First-principles data

At the DFT-LDA level, calcium zirconium oxide (Ca2Zr3O8) [C2/m, #12] shows a calculated minimum direct energy gap of 3.812 eV.
According to r²SCAN, zinc silicate-V [Imma, #74] (-2.4% (100) biaxial strain) has a calculated minimum direct energy gap of 3.289 eV. Measurements on unstrained Zn2SiO4 (willemite, R-3) find a band gap of 5.4 eV.
According to DD-RSH-CAM, C2H8FN4O4P [Cc, #9] (uniaxial strain ∥ [001]: -1.5%) has a calculated minimum direct energy gap of 9.651 eV.
At the GLLB-SC level, CaPb2O5 [C2/c] shows a calculated minimum direct energy gap of 1.772 eV.
According to r²SCAN+rVV10+SOC, PbGeBr4 [C2/m, #12] has a calculated minimum direct energy gap of 2.309 eV.
At the r²SCAN+rVV10+SOC level, scandium indium sulfide (ScInS2) [P6_3/mmc, #194] (+1% (10-10) biaxial strain) shows a calculated minimum direct energy gap of 1.628 eV.
According to HSE, SrTaNO2 [Ima2] (-3% biaxial strain in the (001) plane) has a calculated minimum direct energy gap of 1.837 eV, a strain energy of 34.28 meV atom⁻¹ and a mean in-plane normal stress in the tension-positive convention of -13.47 GPa. When unstrained SrTaNO2 (I4/mcm) is measured, the optical gap is 2.1 eV (powder, diffuse reflectance onset).
According to HSE06+D3, AlNbF8 [Amm2] has a calculated minimum direct energy gap of 6.466 eV and a median optical excitation energy of 13.49 eV.
According to HSE, monoclinic AlNbO4 [C2/m] (+4.5% shear strain between [100] and [010]) has a calculated minimum direct energy gap of 5.447 eV, a direction-averaged hole mass mh (harmonic mean) of 2.826 m_0, a strain energy of 4.891 meV atom⁻¹ and a shear stress τ of 2.992 GPa.
At the DD-RSH-CAM level, C7H10O5 [P21] (at 1 GPa) shows a calculated minimum direct energy gap of 9.595 eV.
According to GW (G0W0@r²SCAN), InAl7As7Sb [Cm] has a calculated minimum direct energy gap of 1.928 eV.
According to HSE06+D3, 1T-HfSe2 [P-3m1] (+3.38% shear strain between [11-20] and [1-100]) has a calculated minimum direct energy gap of 1.968 eV, a strain energy of 4.111 meV atom⁻¹ and a shear stress τ of 1.658 GPa. In the lab, unstrained HfSe2 (1T, P-3m1) shows a smallest direct gap of 2.02 eV (reflectivity).
According to WC, Ca2C [Fm-3m] has a calculated minimum direct energy gap of 0.190 eV.
At the HISS level, Ca3MgC6 [Pm] shows a calculated minimum direct energy gap of 2.869 eV.
According to HSE, ordered Si0.5Ge0.5 [P-4m2, #115] (+1.5% equibiaxial strain in (100), other strain components zero) has a calculated minimum direct energy gap of 1.135 eV, a median optical excitation energy of 4.494 eV, a strain energy of 5.954 meV atom⁻¹ and a mean in-plane normal stress in the tension-positive convention of 3.061 GPa.
According to LDA (VWN), tetragonal silver thiogallate has a calculated minimum direct energy gap of 0.856 eV. In experiments on it, the band gap is 2.73 eV.